Formula, Symmetry, Case, Method, Remark, Result, lab value
hafnium (Hf), P6/mmm, -, DFT-PBEsol, -, density of states within about 0.2 eV of the Fermi energy 0.804 states/eV per atom; average electron speed at the Fermi level 3.544 10⁵ m/s, -
Cs2PtAuO6, Fm-3m, at 20 GPa, DFT-PBE, -, density of states within about 0.2 eV of the Fermi energy 0.936 states/eV per atom, -
Ag₃Sb, P6̄m2, "biaxial ε∥ = +2%, (0001) plane", vdW-DF2, doubtful, density of states within about 0.2 eV of the Fermi energy 0.417 states/eV per atom; average electron speed at the Fermi level 8.335 10⁵ m/s, -
Hg₂SeTe, R3̄m, -, optB86b-vdW, -, density of states within about 0.2 eV of the Fermi energy 0.553 states/eV per atom; average electron speed at the Fermi level 6.821 10⁵ m/s, -
Sr₂HfRuO₆, C2/m, "biaxial ε∥ = -1%, (001) plane", DFT-PBE, -, density of states within about 0.2 eV of the Fermi energy 0.279 states/eV per atom; spin polarization ratio near the Fermi energy -98.76 %; maximum site-projected spin moment 1.399 Bohr magnetons; strain energy per atom 2.273 meV/atom; direction-averaged in-plane stress σip (positive for tension) -2.600 GPa, -
VAsBr, -, "two-dimensional crystal, in-plane strain: +3%, biaxial", DFT-PBEsol, -, "density of states within about 0.2 eV of the Fermi energy 0.861 states/eV per atom; spin polarization ratio near the Fermi energy -35.89 %; maximum site-projected spin moment 0.397 Bohr magnetons; strain energy per atom 15.59 meV/atom; average in-plane stress σ2D (+ tensile, − compressive) 2.557 N/m", -
WMo, Cmme, "biaxial ε∥ = +1%, (100) plane", DFT-r2SCAN, -, density of states within about 0.2 eV of the Fermi energy 0.485 states/eV per atom; average electron speed at the Fermi level 7.618 10⁵ m/s; direction-averaged in-plane stress σip (positive for tension) 5.261 GPa, -
MoAg, Cmmm, +0.75% shear strain between [010] and [100], DFT-PBE, -, density of states within about 0.2 eV of the Fermi energy 0.673 states/eV per atom; average electron speed at the Fermi level 5.650 10⁵ m/s, -
NbVP₂, Imm2, "biaxial ε∥ = -3%, (001) plane", DFT (LDA), -, density of states within about 0.2 eV of the Fermi energy 0.301 states/eV per atom; average electron speed at the Fermi level 2.667 10⁵ m/s, -
Ga₂NAs, R3m, at the lattice parameters of Ga₂NP, DFT-r2SCAN, -, density of states within about 0.2 eV of the Fermi energy 0.103 states/eV per atom, -
HfTa₂ZrSi₄, Pmm2, "biaxial ε∥ = -1%, (001) plane", DFT-PBEsol, -, density of states within about 0.2 eV of the Fermi energy 0.530 states/eV per atom, -
BaPt₅, P6/mmm, -, DFT-PBE, -, density of states within about 0.2 eV of the Fermi energy 0.670 states/eV per atom, -
Ni, Fm-3m, -, PBE+SOC, -, density of states within about 0.2 eV of the Fermi energy 1.681 states/eV per atom; average electron speed at the Fermi level 2.772 10⁵ m/s; maximum site-projected spin moment 0.673 Bohr magnetons, "ordered moment 0.6 μB (for Ni, reduced to saturation at 0 K)"
YAg, Pm-3m, -, DFT-r2SCAN, -, density of states within about 0.2 eV of the Fermi energy 0.587 states/eV per atom; average electron speed at the Fermi level 6.148 10⁵ m/s; Voigt–Reuss–Hill shear modulus 28.38 GPa; E_VRH 75.25 GPa; elastic modulus C11 100.7 GPa; elastic modulus C12 57.55 GPa, "C11 102.4 GPa (300 K, experiment quoted from Morris et al. 2004), C12 54 GPa (300 K, experiment quoted from Morris et al. 2004)"
Ag₂PdSn, P4/nmm, at the lattice parameters of Ag₂NiSn, DFT-PBE, -, density of states within about 0.2 eV of the Fermi energy 0.339 states/eV per atom, -
CaOsO3, I4/mcm, +1.5% uniaxial strain along [110], DFT-PBE, -, density of states within about 0.2 eV of the Fermi energy 0.538 states/eV per atom; strain energy per atom 1.302 meV/atom; longitudinal stress in uniaxial tension (+) or compression (−) 2.659 GPa, -
Cr2SeTe, P-3m1, -, SCAN, -, density of states within about 0.2 eV of the Fermi energy 0.355 states/eV per atom; spin polarization ratio near the Fermi energy 99.62 %; maximum site-projected spin moment 3.949 Bohr magnetons, -
AuCu₃Sn₄, P3̄m1, shear strain of +1.2% between the [112̄0] and [11̄00] directions, DFT-PBE, -, density of states within about 0.2 eV of the Fermi energy 0.351 states/eV per atom; strain energy per atom 0.180 meV/atom; tangential stress 0.251 GPa, -
FeCo4Ni3, P-4m2, -, DFT-PBE, "doubtful: the average over energy may be far from the value at the Fermi level itself, and can even change the other way", density of states within about 0.2 eV of the Fermi energy 0.986 states/eV per atom, -
Zr₂TiPdSi₄, Pm, uniaxially strained by +1.5% along [001], optB86b-vdW, -, density of states within about 0.2 eV of the Fermi energy 0.410 states/eV per atom, -
HfMoCN, R3m, at the lattice parameters of TiMoCN, DFT-PBE, -, density of states within about 0.2 eV of the Fermi energy 0.333 states/eV per atom; average electron speed at the Fermi level 5.871 10⁵ m/s, -
YNi2B2C, I4/mmm, "-3% uniaxial strain along [001], other dimensions held", DFT-PBE, -, density of states within about 0.2 eV of the Fermi energy 0.419 states/eV per atom; strain energy per atom 8.243 meV/atom; longitudinal stress in uniaxial tension (+) or compression (−) -8.322 GPa, -
PtAl, Pm-3m, on the lattice of NiAl, DFT-PBE, -, density of states within about 0.2 eV of the Fermi energy 0.305 states/eV per atom, -
Pt₂S₂SeTe, Cm, -, optB88-vdW, -, density of states within about 0.2 eV of the Fermi energy 0.201 states/eV per atom, -
AlRhCo₂, Pmmm, -, DFT-PBEsol, -, density of states within about 0.2 eV of the Fermi energy 1.429 states/eV per atom; spin polarization ratio near the Fermi energy -25.65 %; maximum site-projected spin moment 1.016 Bohr magnetons, -
AlB2-type zirconium diboride, -, "biaxial ε∥ = -2.4%, (0001) plane", rSCAN, -, density of states within about 0.2 eV of the Fermi energy 0.092 states/eV per atom; strain energy per atom 21.83 meV/atom; direction-averaged in-plane stress σip (positive for tension) -14.69 GPa, -
TlMnLaMoO₆, F4̄3m, -, DFT (LDA), -, density of states within about 0.2 eV of the Fermi energy 0.346 states/eV per atom; spin polarization ratio near the Fermi energy 8.54 %; maximum site-projected spin moment 3.892 Bohr magnetons, -
gold (Au), Fm3̄m, -, DFT (LDA), -, density of states within about 0.2 eV of the Fermi energy 0.285 states/eV per atom; average electron speed at the Fermi level 13.32 10⁵ m/s, -
CoAgRu, Imm2, on the lattice of CoAgCu, DFT-PBEsol, -, density of states within about 0.2 eV of the Fermi energy 1.206 states/eV per atom; average electron speed at the Fermi level 2.338 10⁵ m/s; spin polarization ratio near the Fermi energy 23.77 %; maximum site-projected spin moment 0.970 Bohr magnetons, -
MgCu2-type ScAl₂, -, -, RPBE, -, density of states within about 0.2 eV of the Fermi energy 0.608 states/eV per atom, -
PtSn, Pm3̄m, at the lattice parameters of CoSn, WC, -, density of states within about 0.2 eV of the Fermi energy 0.275 states/eV per atom; average electron speed at the Fermi level 10.78 10⁵ m/s, -
B19 MoIr, Pmma, uniaxially strained by +2% along [010], r2SCAN+rVV10, -, density of states within about 0.2 eV of the Fermi energy 0.665 states/eV per atom; average electron speed at the Fermi level 5.738 10⁵ m/s, -